Simulation summary

tetragonal SrLi₂F₄ (I422)
functional: r²SCAN
formation energy from the elements: -3.5 eV/atom

MnTi2Cl6 (C2/c)
functional: r2SCAN+U
ρ: 2.76 g/cm³
signed distance to the hull of all other phases (positive above): 63 meV/atom

BaLaO(BO3) (P-421m)
functional: r²SCAN
ρ: 5.30 g/cm³
signed distance to the hull of all other phases (positive above): 93 meV/atom
cohesive energy: 6.53 eV/atom

diaspore (AlO(OH)) (Pnma)
functional: r²SCAN
V/N: 7 Å^3/atom
observed: volume = 7.38 Å³/atom (diffraction)

hexagonal iron(III) fluoride (FeF₃) (P6/mmm)
functional: r2SCAN+U
magnetic moment per atom: 0.0 Bohr magnetons per atom

cubic BeMn (Pm3̄m), compare: mixture
functional: LDA against the same mixture
energy above the competing phase assemblage in the local-density approximation: 220 meV/atom

hexagonal BiMn₂P (P6₃/mmc)
functional: r²SCAN
magnetic moment per atom: 0.0 Bohr magnetons per atom

tetragonal MnLaSiF (P4/nmm)
functional: r²SCAN
largest local moment: 3.62 μB
spontaneous magnetization: 0.00 T
absolute spin polarisation at the Fermi level: 0.0 %
energy by which FM order is favored over the best competing order: -268 meV per magnetic atom

Heusler SnTiFe₂ (Fm3̄m)
functional: r²SCAN
magnetic moment per atom: 0.0 Bohr magnetons per atom

cubic Co₂FeTi (Fm3̄m), double counting: fixed, kelvin: 600
functional: PBEsol+DMFT at 600 K with a fixed double counting
percentage of magnetic-ion-derived states at the poorer edge of the DMFT gap Eg, reported as 0 if Eg is zero or set by a wide band: 0.0 %

Co2TiGe (Fm-3m)
functional: r²SCAN
magnetic moment per atom: 0.5 Bohr magnetons per atom
observed: saturation moment per atom = 0.4975 μB (polycrystal, 2 K, SQUID-VSM saturation magnetization)

Mn7NiSn (P3m1)
functional: r²SCAN
ε_misfit for the best simple lattice match to Co(0001) without symmetry breaking: 1.8 %